DFT results

With PBE, we obtain for the point defect Cd_Al (6-fold site) in InGaAl2Sb4 (#16) (1 out of 8) an average DOS within approximately ±0.4 eV of the Fermi level of 0.367 states/eV per atom.
Calculations on the (100) surface of HfO2 (Pca21) (5.2 Å film) with r²SCAN (remark: doubtful: it includes the strain energy of another functional's geometry) yield a surface energy per unit area of 1.47 J/m^2.
Calculations on a sheet of W3Te2S4 with r²SCAN yield an electron affinity of 3.68 eV.
Calculations on a sheet of WMoS4 (#6) (number of layers: 4) with PBE+D3(BJ) yield a theoretical energy gap of 0.91 eV. In experiments on WMoS4 (alloy, P63/mmc), the band gap is 2.2 eV (1 layer, 300 K, scanning tunnelling spectroscopy).
With LDA, we obtain for GeBiSbTe4 (#160) an average volume per atom of 30.5 Å3/atom.
Calculations on a VWN2(100) slab (#44) (4.2 Å thick) with PBE yield a vacuum work function of 4.11 eV.
With PET-OMat-S (machine-learned potential), we obtain for Sn substituting for Si (next to 5 Si, 1 Ta and 4 W) in TaW3Si8 (Cmmm) (1 in 24) a substitution energy E_sub of 2.04 eV.
Calculations on a sheet of WMoS3Te (#31) (number of layers: 2) with GLLB-SC yield a theoretical energy gap of 1.00 eV.
Calculations on a (010) film of HfSnO4 (t_film ≈ 7 Å, surface ∥ parent {100}_tet) with HSE06@PBE yield a theoretical minimum direct energy gap of 3.943 eV.
Calculations on Sn2CGe (#160) with PET-MAD-S 1.6 (machine-learned potential) yield a heat of formation of 0.63 eV per atom.
With vdW-DF-C09, we obtain for Zr substituting for Nb in TiNbSi4 (F222) (1 in 6) (remark: doubtful: it includes the strain energy of another functional's geometry) a substitution energy E_sub of 0.06 eV.
Calculations on MoSeTe (P63mc) with LDA yield an electron effective mass of 0.53 m₀.
Calculations on the (11-20) surface of Cs6O2ICl (P-6m2) (16.2 Å film) with PBE yield an average nearest-neighbor distance of 3.007 Å, a z_max − z_min of the slab's atomic positions of 15.74 Å and a minimum distance between any two atoms of 2.743 Å.
Calculations on the point defect O_i^{0} in NbMoS4 (#187) (+3% biaxial strain in the (0001) plane, 24-atom supercell) with LDA yield an average DOS within approximately ±0.4 eV of the Fermi level of 0.304 states/eV per atom.
Calculations on the point defect V_Si^{0} (site 2 of 2) in HfTi7Si8 (#69) (32-atom simulation cell) with r²SCAN yield an average DOS within approximately ±0.4 eV of the Fermi level of 0.621 states/eV per atom.
Calculations on InPN2O (#8) with HSE06@PBE yield a theoretical energy gap of 3.73 eV.
With PBE, we obtain for a PbGe(110) slab (#216) (9.1 Å thick) an average nearest-neighbor distance of 2.776 Å, a z_max − z_min of the slab's atomic positions of 7.548 Å and a minimum distance between any two atoms of 2.752 Å.
With PBE, we obtain for the (001) surface of SrPtIn2 (Cmcm) (16.0 Å film) a surface energy per unit area of 0.80 J/m^2.
Calculations on a CoNiAl2(110) slab (#123) (4.0 Å thick) with PBEsol yield a vacuum work function of 4.83 eV.
Calculations on the (11-20) surface of Ga5PAs2Sb2 (R3m) (4.1 Å film) with HSE03 yield a VBM depth below vacuum of 5.44 eV.
Calculations on TeSe (#123) with r²SCAN yield an average volume per atom of 27.4 Å3/atom.
Calculations on orthorhombic PdS2 (#61) with LDA yield an average DOS within approximately ±0.4 eV of the Fermi level of 0.168 states/eV per atom.
Calculations on the point defect Nb_Ta^{0} in K3Ta2NbO9 (#123) (30-atom simulation cell) with HSE06 yield a theoretical width of the largest electronic gap close to EF of 2.906 eV and a theoretical occupied-unoccupied gap of 2.906 eV.
Calculations on Zn2SnO4 (Pbam) with PBEsol yield an average volume per atom of 11.5 Å3/atom.